Calculated properties

With AM05, we obtain for α-lithium nitride (+1% biaxial strain in the (0001) plane) a lowest q = 0 optical phonon frequency ν_opt (minus sign if imaginary) of -59.65 cm⁻¹.
Calculations on SrTiO₃ (strontium titanate) (P4mm) (on the lattice of BaTiO3) with PBE yield a lowest q = 0 optical phonon frequency ν_opt (minus sign if imaginary) of -106.7 cm⁻¹.
With r2SCAN, we obtain for PbSi₃C₂Ge₂ (P3m1) an electronic density of states near the Fermi level (within about 0.2 eV) of 0.187 states/eV per atom.
Experiment gives unstrained SiO2 (hexagonal, P3121) a band gap of 8.9 eV (direct). With GW (G0W0 from PBEsol), we obtain for low quartz (silica) (+2.25% uniaxial strain along [0001]) a calculated bandgap of 8.8 eV.
In experiments on InAs (F-43m), the volume is 27.79 Å³/atom (diffraction). Calculations on wurtzite indium arsenide (P6₃mc) with PBE yield a V/N of 29 A^3/atom.
With HSE06@PBE, we obtain for Bi₄PO₄I (C2/m) a calculated smallest valence-to-conduction band gap at the same k-point of 0.838 eV.
With PBE, we obtain for WS₃ (tungsten trisulfide) (Pm3̄m) a bulk modulus B of 95 GPa.
With rev-vdW-DF2, we obtain for CrNbS₄ (P6̄m2) (remark: doubtful) an electronic density of states near the Fermi level (within about 0.2 eV) of 0.474 states/eV per atom.